- NbSnS<sub>3</sub>Se (P3m1, no. 156), P substitutional on S (PS) (site 6 of 6), sublattice concentration 1/18: r²SCAN-L (remark: doubtful: it includes the strain energy of another functional's geometry) substitution energy 1.25 eV
- Ca<sub>2</sub>AgGa<sub>3</sub>Ge<sub>4</sub> (C222, no. 21), Sn substitutional on Ga (SnGa) (4-fold site), sublattice concentration 1/9: DFT-LDA (remark: doubtful: it includes the strain energy of another functional's geometry) substitution energy 0.46 eV
- TaVW<sub>4</sub>(110) surface (P4/mmm, no. 123), 4.4 Å thick layer: HSE12+SOC (remark: doubtful: it includes the strain energy of another functional's geometry) surface energy 3.58 J/m²
- tantalum arsenide (TaAs) (I4<sub>1</sub>md, no. 109), Nb substitutional on As (NbAs), sublattice concentration 1/18: r²SCAN+rVV10+SOC (remark: doubtful: it includes the strain energy of another functional's geometry) substitution energy 4.08 eV
- Ge<sub>8</sub>SSe<sub>3</sub>Te<sub>4</sub> (Pm, no. 6), neutral S antisite on the Ge site (SGe) (site 4 of 8), 32-site supercell, all Δμ = 0 relative to the elemental phases: DFT-LDA (remark: doubtful: it includes the strain energy of another functional's geometry) defect formation energy 0.87 eV
- Y2PtTe (R-3m), (11-20) surface, 6.1 Å film: r²SCAN mean distance to the nearest neighbour 2.833 Å, distance between the film's outermost nuclei 4.607 Å, shortest distance between two atoms 2.685 Å
- Ir<sub>3</sub>Zn(100) surface (I4/mmm, no. 139), 9.6 Å thick layer: GGA-PBEsol work function 5.39 eV
- MgNiSi (P4/nmm, no. 129): WC volume 15.0 Å³ per atom
- GaB<sub>3</sub>N<sub>2</sub>P<sub>2</sub> (Cm, no. 8), neutral missing P atom (VP) (next to 2 B), 32-site supercell, all Δμ = 0 relative to the elemental phases: HSE (remark: doubtful: it includes the strain energy of another functional's geometry) defect formation energy 1.63 eV
- Pt<sub>7</sub>Cu<sub>4</sub>(010) surface (P-1, no. 2), 9.2 Å thick layer: HSE (remark: doubtful: it includes the strain energy of another functional's geometry) surface energy 1.91 J/m²
- HfOsP (P31m, no. 157), neutral missing Os atom (VOs), 27-site supercell, all Δμ = 0 relative to the elemental phases: MS2 (remark: doubtful: it includes the strain energy of another functional's geometry) defect formation energy 0.81 eV
- L12 HfIr<sub>3</sub>: HSE volume 15.2 Å³ per atom [experimental value: volume 15.23 Å³/atom (diffraction)]